o′-P2O5 (Pnma): calculated and measured properties

Volume: calculated: r²SCAN+rVV10 12.16 Å³/atom | expt.: 11.69 Å³/atom (diffraction); 11.50 Å³/atom (233 K, diffraction)
Density: calculated: r²SCAN+rVV10 2.77 g/cm³ | expt.: 2720 kg/m³, or 2.72 g/cm³ (layer form); 2.89 g/cm³ (O′ (orthorhombic)); 2.93 g/cm³ (orthorhombic)